Compound & Symmetry & System & Method & Theoretical band gap [eV] & experiment \\
\hline
defect chalcopyrite CdAl2Se4 & I-4 & - & GW (G0W0@r2SCAN) & 3.59 & band gap = 3.08 eV (13 K, optical energy gap) \\
monoclinic BaSO$_{3}$ (barium sulfite) & P2$_{1}$/m & - & vdW-DF2 & 4.33 & - \\
orthorhombic ordered Sr$_{0.5}$Ca$_{0.5}$I$_{2}$ & Cmmm & - & evGW@r2SCAN & 6.89 & - \\
tetragonal Zn$_{2}$CdSTe$_{2}$ & I$\bar{4}$m2 & - & HSE06 hybrid DFT & 1.70 & - \\
tetragonal Au$_{5}$YAs & P4/mmm & on the lattice of YPt5As & HSE06 hybrid DFT & 0.00 & - \\
tetragonal SnMgK$_{2}$S$_{4}$ & I$\bar{4}$2m & - & HSE06 hybrid DFT & 3.60 & - \\
trigonal Mo$_{4}$HfTa & P$\bar{3}$m1 & on the lattice of TaNbMo4 & HSE06 hybrid DFT & 0.00 & - \\
cubic Al$_{2}$RuTi & F$\bar{4}$3m & +1.2% biaxial strain in the (001) plane & PBE0 & 1.56 & - \\
orthorhombic Al$_{2}$NP & Pmn2$_{1}$ & +1.5% biaxial strain in the (001) plane & HSE06 hybrid DFT & 1.06 & - \\
PtSn2S5Se & P3m1 & - & HISS & 1.06 & - \\
monoclinic CuAuNi$_{2}$ & C2/m & - & HISS & 0.00 & - \\
trigonal SrLi$_{2}$Se$_{2}$ & P$\bar{3}$m1 & - & r2SCAN meta-GGA & 3.38 & - \\